Calculated properties

Crystal  Symmetry  System  measured  Method  Calculated bandgap [eV]
MnRh2Al3  P4/mmm  +1.5% biaxial strain in the (001) plane  -  HISS  0.0
Sr2GeS4  P21/m, no. 11  -  -  RS-DDH  4.0
InTiSeS  R3m, no. 160  using the ZrInSeS cell parameters  -  hybrid DFT (HSE06)  0.0
Ru  -  -  band gap = 0 eV (a metal, no gap)  vdW-DF-cx  0.0
Lu2Ge2O7  Fd-3m, no. 227  using the Lu2Si2O7 cell parameters  -  HISS+SOC  7.8
ZnTe  P6422  +1.5% uniaxial strain along [0001]  unstrained ZnTe (phase not stated): band gap = 2.25 eV (direct, mainly room-temperature values)  hybrid DFT (HSE06)  1.4
Ag2CdPbS2Se2  Fmm2  +3.6% shear strain between [100] and [010]  -  DFT (r2SCAN)  0.0
AuFeF6  R-3, no. 148  (10-10)-plane biaxial strain: +1.6%  -  hybrid DFT (HSE06)  2.5